Calculated properties

[r2SCAN+rVV10] VS2 [P-3m1], Sb_S, doped with 25% antimony: density of states within about 0.4 eV of the Fermi energy = 0.510 states/eV per atom, spin polarization near EF = 33.47 %, total spin magnetic moment of the cell = 2.058 Bohr magnetons, largest local magnetic moment (spin contribution) = 1.260 Bohr magnetons
[HSEsol] ordered Sc2Se0.5TeS1.5, nanosheet (remark: doubtful): workfunction = 4.80 eV
[GGA-PBEsol] ordered Sn0.5Ge0.5 [P3m1], P_Ge (site 1 of 3), 1 out of 12: density of states within about 0.4 eV of the Fermi energy = 0.206 states/eV per atom
[optB88-vdW] PdSeS [P21/c], Pd_Se^×, 24-atom simulation cell, with respect to the elemental phases: formation energy = 0.99 eV
[GGA-PBEsol] In8Al3GaP12 [P1]: atomic volume = 23.6 Å³ per atom
[GGA-PBE] MgC2 [I4/mmm], (001)-oriented surface, 11.3 Å thick film: ionisation energy = 6.77 eV
[GGA-PBE] PtTe2 [P-3m1], V_Te^×, Te-rich environment, 27 atoms per supercell (remark: doubtful: it includes the strain energy of another functional's geometry): formation energy = 1.59 eV
[GGA-PBE] CoAgSn2 [Pmn21], (010)-oriented surface, 13.8 Å thick film: workfunction = 4.43 eV
[DFT-LDA] TiMoN2 [P-6m2], (11-20) surface, 4.3 Å film (remark: doubtful: it includes the strain energy of another functional's geometry): E_surf = 3.27 J m⁻²
[GGA-PBEsol] Ti2W3 [C2/m], (100)-oriented surface, 19.3 Å thick film: workfunction = 4.41 eV
[GGA-PBE] chalcopyrite CuInS2 [I-42d]: atomic volume = 21.8 Å³ per atom; vs lab value: volume 21.22 Å³/atom (diffraction)
[GGA-PBEsol] Al2PN [P-4m2]: Debye temperature from elastic constants = 627.1 K